{"formula": "Ca4 Cd1 Li2 Zn1", "sg": "R-3m", "xc": "PET-MAD-S 1.6 (machine-learned potential)", "volume per atom [Å³/atom]": 27.6}
{"formula": "Al1 Bi2 Fe1 O6", "sg": "C2/m", "xc": "MACE-MPA-0 (machine-learned potential)", "volume per atom [Å³/atom]": 12.2}
{"formula": "indium triphosphide", "sg": "R-3m", "observed": "volume 19.79 Å³/atom (diffraction)", "xc": "r2SCAN", "volume per atom [Å³/atom]": 20.4}
{"formula": "Hf1 S4 Sn1", "sg": "P3m1", "case": "-2% biaxial strain in the (0001) plane", "xc": "PBE+D3(BJ)", "a [Å]": 3.562, "c [Å]": 11.80, "ρ_calc [g cm⁻³]": 5.450, "mean distance to the closest neighbouring atom [Å]": 2.542, "smallest first-neighbour distance of hafnium [Å]": 2.532, "maximum first-shell bond length around hafnium [Å]": 2.534}
{"formula": "Ni1 Pt1 Si2", "sg": "Pmn21", "case": "-1% uniaxial strain along [010]", "xc": "PBEsol", "density of states within about 0.2 eV of the Fermi energy [states/eV per atom]": 0.268, "elastic strain energy [meV/atom]": 0.818, "tension-positive uniaxial stress [GPa]": -1.676}
{"formula": "Ag1 Ru1", "sg": "Cmmm", "case": "at 6 GPa", "xc": "MACE-MPA-0 (machine-learned potential)", "volume per atom [Å³/atom]": 15.4}
{"formula": "Mg1 Mn1 O2", "sg": "P3m1", "xc": "PBE", "remark": "not the ground state", "stiffness matrix element C44 [GPa]": 33.54, "maximum site-projected spin moment [Bohr magnetons]": 4.382}
{"formula": "cubic strontium zirconium oxide", "xc": "MACE-MPA-0 (machine-learned potential)", "energy relative to the Pnma phase [meV/atom]": 55.22}
{"formula": "Hf5 S2 Se8", "sg": "P-3m1", "case": "+3% biaxial strain in the (0001) plane, other dimensions held", "xc": "PET-OMat-S+D3(BJ) (machine-learned potential)", "elastic strain energy [meV/atom]": 19.18, "mean in-plane normal stress in the tension-positive convention [GPa]": 4.064}
{"formula": "theta-aluminium oxide", "observed": "density 3.56 g/cm³ (θ, monoclinic), a = 11.854, b = 2.904, c = 5.622 Å (neutron powder diffraction, on the paper's own axes)", "xc": "PBEsol", "ρ_calc [g cm⁻³]": 3.591, "mean distance to the closest neighbouring atom [Å]": 1.792, "a [Å]": 11.81, "length of lattice vector b [Å]": 2.921, "c [Å]": 5.637, "conventional unit cell angle β [deg]": 104.1}
{"formula": "Bi2Te2O", "case": "sheet", "xc": "PBE", "remark": "doubtful", "ionization potential (IP) [eV]": 4.91}
{"formula": "Al3 As1 P2", "sg": "Imm2", "case": "+1% uniaxial strain along [001]", "xc": "PBEsol", "static relative permittivity": 10.9}